Simulation summary

Within HSE06, wurtz-stannite Cu2MgSiS4 (+1.5% biaxial strain in the (100) plane) is found to have a lattice parameter a of 7.459 Å, a unit-cell edge length b of 6.562 Å, a unit-cell parameter c of 6.288 Å, a ρ_calc of 3.321 g cm⁻³, a mean NN distance of 2.227 Å and a shortest Mg nearest-neighbour distance of 2.443 Å. Experiment gives Cu2MgSiS4 (Pmn21) a = 7.563, b = 6.448, c = 6.179 Å (single crystal, single-crystal X-ray diffraction, on the paper's own axes). Experiment gives unstrained Cu2MgSiS4 (orthorhombic, Pmn21) a density of 3.392 g/cm³ (from X-ray cell). Within PBEsol, rhombohedral intermetallic Mo3Co3Pt (R3m) (at 8 GPa) is found to have a lattice parameter a of 2.640 Å, a unit-cell parameter c of 44.85 Å, a ρ_calc of 12.14 g cm⁻³, a mean NN distance of 2.554 Å and an average nearest-neighbor distance at the 12-coordinate Pt site of 2.628 Å. bismuth-IV (-2.25% biaxial strain in the (010) plane) was studied in PBEsol, where its lattice parameter a equals 11.08 Å, its unit-cell edge length b equals 6.823 Å, its unit-cell parameter c equals 6.390 Å, its ρ_calc equals 11.49 g cm⁻³, its mean NN distance equals 3.285 Å and its shortest Bi nearest-neighbour distance equals 3.255 Å. Measurements on Bi (Cmce) find a = 4.53, c = 4.87 Å (film, 1 layer, 295 K, STM, on the paper's own axes). Measurements on unstrained Bi (rhombohedral, R-3m) find a density of 9.8 g/cm³ (298 K). rhombohedral intermetallic Zr2V3Cr (R-3m) was studied in r2SCAN, where its lattice parameter a equals 5.348 Å, its unit-cell parameter c equals 11.70 Å, its ρ_calc equals 6.657 g cm⁻³ and its mean NN distance equals 2.614 Å. Within r2SCAN, monoclinic Al5NPSb3 (Cm) is found to have a lattice parameter a of 21.34 Å, a unit-cell edge length b of 3.983 Å, a unit-cell parameter c of 5.488 Å, a ρ_calc of 4.014 g cm⁻³, a mean NN distance of 2.307 Å and a β (conventional cell) of 104.8 °. orthorhombic Sn4SSeTe2 (Cmmm) was studied in r2SCAN, where its lattice parameter a equals 8.733 Å, its unit-cell edge length b equals 12.34 Å, its unit-cell parameter c equals 4.356 Å, its ρ_calc equals 5.951 g cm⁻³, its mean NN distance equals 3.035 Å and its shortest Sn nearest-neighbour distance equals 2.953 Å. tetragonal intermetallic Mg2Sc2Co (I4/mmm) (at 8 GPa) was studied in PBEsol, where its lattice parameter a equals 3.048 Å, its unit-cell parameter c equals 18.83 Å, its ρ_calc equals 3.747 g cm⁻³, its mean NN distance equals 2.749 Å, its shortest Sc nearest-neighbour distance equals 2.614 Å and its longest Sc bond length in the first coordination shell equals 3.096 Å. B2 CoTi was studied in r2SCAN, where its lattice parameter a equals 2.988 Å, its ρ_calc equals 6.646 g cm⁻³ and its mean NN distance equals 2.588 Å. In the lab, it shows a = 2.991 Å. Within r2SCAN, orthorhombic intermetallic Ru4Cu3Ag2 (Imm2) (at 8 GPa) is found to have a lattice parameter a of 3.819 Å, a unit-cell edge length b of 7.969 Å, a unit-cell parameter c of 7.828 Å, a ρ_calc of 11.30 g cm⁻³, a mean NN distance of 2.560 Å and a shortest Ag nearest-neighbour distance of 2.532 Å. Within r2SCAN, orthorhombic intermetallic SrAuSn2 (Cmcm) is found to have a lattice parameter a of 4.708 Å, a unit-cell edge length b of 20.30 Å, a unit-cell parameter c of 4.636 Å, a ρ_calc of 7.827 g cm⁻³ and a mean NN distance of 2.930 Å. anti-CdI2-type dititanium oxide (-2% uniaxial strain along [1-100]) was studied in r2SCAN, where its lattice parameter a equals 2.917 Å, its unit-cell parameter c equals 4.844 Å, its ρ_calc equals 5.135 g cm⁻³, its mean NN distance equals 2.125 Å, its shortest O nearest-neighbour distance equals 2.125 Å and its longest O bond length in the first coordination shell equals 2.150 Å. Experimentally, unstrained Ti2O (anti-CdI2 type, P-3m1) has a = 2.959 Å (298 K). Experimentally, unstrained Ti2O (hexagonal, P-3m1) has a density of 5 g/cm³ (X-ray density). orthorhombic LaNi2Ge (lanthanum nickel germanide) (Cmcm) (-1.6% biaxial strain in the (001) plane) was studied in r2SCAN, where its lattice parameter a equals 4.016 Å, its unit-cell edge length b equals 17.07 Å, its unit-cell parameter c equals 4.114 Å, its ρ_calc equals 7.744 g cm⁻³, its mean NN distance equals 2.542 Å and its shortest Ge nearest-neighbour distance equals 2.340 Å. tetragonal intermetallic Ti7Bi (I4/mmm) (+3% biaxial strain in the (110) plane) was studied in r2SCAN, where its lattice parameter a equals 4.110 Å, its unit-cell parameter c equals 18.00 Å, its ρ_calc equals 5.947 g cm⁻³, its mean NN distance equals 2.843 Å, its shortest Bi nearest-neighbour distance equals 2.842 Å and its longest Bi bond length in the first coordination shell equals 3.161 Å. BaCd2P2 (P-3m1) was studied in r2SCAN, where its lattice parameter a equals 4.426 Å, its unit-cell parameter c equals 7.601 Å, its ρ_calc equals 5.461 g cm⁻³, its mean NN distance equals 2.789 Å, its shortest Cd nearest-neighbour distance equals 2.670 Å and its longest Cd bond length in the first coordination shell equals 2.765 Å. Experimentally, it has a = 4.402 Å (powder, Guinier X-ray diffraction). orthorhombic Ti2Ca2S3O3 (Fmm2) was studied in PBEsol, where its lattice parameter a equals 8.165 Å, its unit-cell edge length b equals 9.850 Å, its unit-cell parameter c equals 7.746 Å, its ρ_calc equals 3.413 g cm⁻³ and its mean NN distance equals 2.113 Å. orthorhombic intermetallic TaPt6Pb (Amm2) (+1% biaxial strain in the (100) plane) was studied in r2SCAN, where its lattice parameter a equals 7.905 Å, its unit-cell edge length b equals 5.760 Å, its unit-cell parameter c equals 17.53 Å, its ρ_calc equals 19.45 g cm⁻³, its mean NN distance equals 2.753 Å and its shortest Pt nearest-neighbour distance equals 2.700 Å. rhombohedral phosphorus (R-3m) (at 6 GPa) was studied in HSE06+D3, where its lattice parameter a equals 7.271 Å, its unit-cell parameter c equals 9.864 Å, its ρ_calc equals 2.733 g cm⁻³, its mean NN distance equals 2.174 Å, its shortest P nearest-neighbour distance equals 2.174 Å and its longest P bond length in the first coordination shell equals 2.175 Å. In experiments on P (phase not stated) at ambient pressure, the density is 1.83 g/cm³ (293 K). CuAuBi2Te6 (Cm) was studied in HSE06, where its lattice parameter a equals 19.91 Å, its unit-cell edge length b equals 4.517 Å, its unit-cell parameter c equals 7.439 Å, its ρ_calc equals 7.168 g cm⁻³, its mean NN distance equals 2.750 Å and its β (conventional cell) equals 90.04 °. Within PBEsol, trigonal InYAl2N4 (indium yttrium aluminum nitride) (P3m1) (+1.5% biaxial strain in the (0001) plane) is found to have a lattice parameter a of 3.421 Å, a unit-cell parameter c of 10.78 Å, a ρ_calc of 4.767 g cm⁻³, a mean NN distance of 1.989 Å, a shortest Y nearest-neighbour distance of 2.140 Å and a longest Y bond length in the first coordination shell of 2.289 Å. rhombohedral Bi2AsS (R-3m) was studied in r2SCAN, where its lattice parameter a equals 4.047 Å, its unit-cell parameter c equals 22.18 Å, its ρ_calc equals 8.310 g cm⁻³ and its mean NN distance equals 2.972 Å. Within r²SCAN+D3(BJ), monoclinic FeV2S6 (iron vanadium sulfide) (C2/m) (+2% uniaxial strain along [010]) is found to have a lattice parameter a of 14.75 Å, a unit-cell edge length b of 3.245 Å, a unit-cell parameter c of 6.816 Å, a ρ_calc of 3.794 g cm⁻³, a mean NN distance of 2.248 Å and a shortest V nearest-neighbour distance of 2.169 Å. Within PBEsol, trigonal intermetallic Ni2Cu (P-3m1) (-1.5% biaxial strain in the (0001) plane) is found to have a lattice parameter a of 2.428 Å, a unit-cell parameter c of 6.131 Å, a ρ_calc of 9.597 g cm⁻³, a mean NN distance of 2.428 Å, a shortest Ni nearest-neighbour distance of 2.428 Å and a longest Ni bond length in the first coordination shell of 2.497 Å. Within PBEsol, tetragonal AgBGeS4 (I-4) is found to have a lattice parameter a of 5.535 Å, a unit-cell parameter c of 8.857 Å, a ρ_calc of 3.912 g cm⁻³ and a mean NN distance of 2.050 Å. Within r2SCAN, monoclinic Co3PdSiGe3 (Cm) (-2.4% biaxial strain in the (100) plane) is found to have a lattice parameter a of 11.94 Å, a unit-cell edge length b of 3.504 Å, a unit-cell parameter c of 5.301 Å, a ρ_calc of 8.323 g cm⁻³, a mean NN distance of 2.304 Å and a shortest Co nearest-neighbour distance of 2.207 Å.